{"compound": "hexagonal Ti₆SeS₅", "space_group": "P-6m2, hexagonal", "system": "neutral S vacancy (site 1 of 3), 36-atom simulation cell", "method": "DFT (PBEsol)", "mean outward shift of the defect site's first shell of neighbours [Å]": 0.046, "largest shift of a host atom [Å]": 0.054}
{"compound": "CdGeI6", "space_group": "P312", "system": "sheet, 1 layer", "method": "PBE+D3(BJ)", "cleavage energy [J/m2]": 0.20}
{"compound": "Al8Te2Se3S3", "space_group": "Cm", "method": "DFT-LDA", "computed band gap [eV]": 1.02}
{"compound": "tetragonal yttrium scandium nitride (YScN₂)", "space_group": "P4/nmm, tetragonal", "system": "(100) slab, thickness t = 10.1 Å", "method": "r2SCAN meta-GGA", "electron affinity [eV]": 2.19}
{"compound": "Y2AlSnGe2", "space_group": "C2/m", "system": "(100) surface, 20.8 Å film", "method": "DFT (PBE)", "density of states within about 0.2 eV of the Fermi level [states/eV per atom]": 0.444}
{"compound": "orthorhombic BPC₂ (110)", "space_group": "P222₁, orthorhombic", "system": "thickness t = 5.7 Å", "method": "DFT (PBEsol)", "mean distance to the nearest neighbour [Å]": 1.595, "distance between the film's outermost nuclei [Å]": 4.936, "shortest distance between two atoms [Å]": 1.482}
{"compound": "PtTiSe₂STe", "system": "2D sheet", "method": "WC", "remark": "doubtful: it includes the strain energy of another functional's geometry", "energy of mixing from TiPtSe3Te and TiPtS3Te as such sheets [meV/atom]": -4.222}
{"compound": "graphite (carbon)", "space_group": "P6₃/mmc, hexagonal", "system": "2D sheet, 5-layer slab", "observed": "C (graphene, P63/mmc): work function 4.5 eV (monolayer, UPS)", "method": "rev-vdW-DF2", "remark": "doubtful", "work function [eV]": 4.47}
{"compound": "Li2AgCd", "system": "(100) film, about 11 Å thick ({110} on the underlying cubic axes), with Au for the outermost Ag", "method": "DFT (PBEsol)", "mean distance to the nearest neighbour [Å]": 2.720, "height between the outermost atoms [Å]": 9.299, "distance from a replaced site to the nearest atom of the rest of the film [Å]": 2.614}
{"compound": "NiAsP", "space_group": "Pca21", "system": "neutral Ni vacancy, 24-atom cell, from the pure elements", "method": "PET-OMat-S (machine-learned potential)", "formation energy [eV]": 3.32}
{"compound": "α-wolfram", "observed": "plasma energy 6.41 eV (Drude fit by eye to infrared optical constants); W (Im-3m): product of resistivity and mean free path 10.1 10⁻¹⁶ Ω m² (film, by Fuchs' model, Fuchs-Sondheimer fit of resistivity against thickness)", "method": "DFT (PBE)", "density of states within about 0.4 eV of the Fermi level [states/eV per atom]": 0.478, "Drude plasma energy (mean over directions) [eV]": 7.417, "resistivity times mean free path, ρλ (mean over directions) [10⁻¹⁶ Ω m²]": 8.542}
{"compound": "β-gallium mononitride (110)", "system": "thickness t = 4.8 Å", "method": "Tersoff (force field)", "surface energy [J/m2]": 2.15}
{"compound": "cubic boron nitride (110)", "space_group": "F-43m, cubic", "system": "thickness t = 5.1 Å", "method": "WC", "ionization energy [eV]": 6.62}
{"compound": "rhombohedral silver lithium chloride (AgLiCl₂)", "space_group": "R-3m, rhombohedral", "system": "(10-10) slab, thickness t = 7.5 Å", "method": "HSE03", "computed smallest direct gap [eV]": 3.430}
{"compound": "orthorhombic GeSnO₄", "space_group": "Pmn2₁, orthorhombic", "method": "MACE-MPA-0+D3(BJ) (machine-learned potential)", "volume [Å³/atom]": 11.0}
{"compound": "delafossite RhCuO₂ (11-20)", "system": "thickness t = 4.6 Å", "method": "DFT (PBEsol)", "work function [eV]": 4.68}
{"compound": "AlB2-type yttrium diboride", "space_group": "P6/mmm, hexagonal", "system": "neutral interstitial O atom, 24-atom simulation cell", "method": "DFT (PBEsol)", "density of states within about 0.4 eV of the Fermi level [states/eV per atom]": 0.291}
{"compound": "In4GaAs2Bi3", "space_group": "I-4m2", "system": "(100) surface, 4.6 Å film", "method": "r2SCAN meta-GGA", "electron affinity [eV]": 4.14}
{"compound": "rhombohedral GeSe", "space_group": "R3m", "observed": "c = 10.01 Å (powder XRD); GeSe (orthorhombic, Pnma): density 5.6 g/cm³ (298 K)", "method": "rev-vdW-DF2", "lattice constant a [Å]": 3.951, "lattice constant c [Å]": 10.21, "density [g/cm³]": 5.473, "mean distance to the nearest neighbour [Å]": 2.664, "mean spacing of the layers [Å]": 3.402}
{"compound": "InS", "system": "P substituting for S in a sheet, 5.56% P", "method": "DFT (PBEsol)", "net spin moment of the cell [μB]": 1, "largest spin moment on one atom [μB]": 0.179}
{"compound": "trigonal NaK₃Se₂O₆", "space_group": "P-3, trigonal", "method": "DFT (PBEsol)", "remark": "doubtful", "formation energy [eV/atom]": -1.52}
{"compound": "monoclinic Ge₉Si₁₁P", "space_group": "Cm, monoclinic", "system": "pair arrangement: intermediate", "method": "DFT (PBEsol)", "computed gap between filled and empty levels [eV]": 0.000}
{"compound": "cubic indium monoarsenide", "space_group": "F-43m, cubic", "method": "MACE-MPA-0 (machine-learned potential)", "highest zone-centre vibration of the computed cell [cm⁻¹]": 206.0}
{"compound": "monoclinic WMo₆ intermetallic", "space_group": "C2/m, monoclinic", "method": "PET-OMAD-S (machine-learned potential)", "formation energy [eV/atom]": 0.00}